Calculated properties

Si2CGe in #160, (11-20) facet, 5.0 Å film by PET-MAD-S 1.6 (machine-learned potential) → surface energy 0.9 J/m²
FeCoMnNi in #99, (110) facet, 4.1 Å film by MEAM (force field) → surface energy 1.6 J/m²
Ag2InSn in #123 by PET-OMAD-S (machine-learned potential) → elastic stiffness constant C11 75.37 GPa, elastic stiffness constant C12 67.42 GPa, elastic stiffness constant C13 62.88 GPa, elastic stiffness constant C33 97.50 GPa, elastic stiffness constant C44 -0.96 GPa
Cu2HgSiSe4 in I-4, In substituting for Si, 1 in 4 by PBEsol → substitution energy E_sub -0.1 eV
PtTe in #166 by PBE → a 4.000 angstrom, cell length c 20.55 angstrom, mass density 11.29 g cm⁻³, average nearest-neighbor distance 2.620 angstrom, min. internuclear distance 2.620 angstrom; vs lab value: a = 3.963, c = 19.983 Å (ZrCl type, monoclinic structure described in idealised rhombohedral symmetry, hexagonal axes)
costibite CoSbS in #31, (100) facet, 8.9 Å film by PBEsol → average nearest-neighbor distance 2.233 angstrom, film thickness t from the outermost nuclear positions 7.218 angstrom, min. internuclear distance 2.077 angstrom
Pb2SeTe in #99, neutral Pb-site vacancy (next to 4 Se and 2 Te), 32-atom cell by rSCAN → calculated widest band gap in the vicinity of the Fermi level 0.856 eV, calculated HOMO-LUMO energy gap ΔEHL 0.000 eV; vs lab value: undoped PbSe0.5Te0.5 (alloy, Fm-3m): band gap 0.3 eV (300 K, optical gap)
W2MoN3 in #156 by PBE → density of states within about 0.4 eV of the Fermi energy 0.683 states/eV per atom